Simulation summary

At the GAM level, tetragonal S₂Si (#122) shows a direction-averaged optical dielectric constant of 4.669, a direction-averaged n(0) of 2.161 and a Δn (n_e − n_o) of 0.039. According to WC, HfScZr₂ (#65) has a theoretical band gap of 0.00 eV. At the optB88-vdW level, F₂O₆ScSe₂Y (#6) (remark: doubtful) shows a hole effective mass (harmonic mean over directions) of 2.117 m₀. According to MGGAC, Al₂BiP (#26) (remark: doubtful) has an effective mass of electrons of 0.27 m₀. At the mBEEF level, AsCa₂PS₆ (#146) shows a theoretical band gap of 2.63 eV. According to PET-OMAD-S (machine-learned potential), CdSeTe₃Zn₃ (#160) has a polycrystalline shear modulus in the Voigt-Reuss-Hill approximation of 20.86 GPa, a Hill Young's modulus E_H of 54.84 GPa, an elastic stiffness c11 of 81.00 GPa, an elastic stiffness c12 of 33.82 GPa, an elastic stiffness c13 of 31.45 GPa and an elastic stiffness c33 of 87.68 GPa. According to r²SCAN, AlRu₂Si (#225) (+1% uniaxial strain along [110], other dimensions held) (remark: without LO-TO splitting) has a highest optical phonon frequency at Γ of 354 cm^-1. At the TM level, AuCuIn2Te4 (I-42m) shows a formation energy per atom of -0.13 eV/atom. According to HSE06, LuInSe2 (R3m) (+0.5% biaxial strain in the (0001) plane) has a wavenumber of the lowest-lying optical phonon at the Brillouin zone centre (negative if imaginary) of 38.76 cm^-1. At the PBEsol level, CuO₂Rb (#63) shows a theoretical band gap of 0.91 eV. At the r²SCAN level, Cd₄SSe₂Te (#115) shows a hole effective mass (harmonic mean over directions) of 0.258 m₀. In the lab, unstrained PdSi (Pnma) shows a volume of 14.51 Å³/atom (diffraction). According to MS0, MnP-type PdSi (#62) (-2.4% uniaxial strain along [001]) has a mean atomic volume of 14.5 Å^3/atom. At the PBEsol level, HfMg₃Y₂ (#123) shows a formation energy per atom of 0.04 eV/atom. According to PBEsol, Ca₂Pd (#139) has a resistivity ρ at 300 K of 10.2 uOhm cm. At the optB88-vdW level, Sb₃ScSeTe₅ (#160) shows a theoretical minimum direct band gap of 0.284 eV. At the HSE06 level, MoNiCu (I4mm) shows a formation energy per atom of 0.20 eV/atom.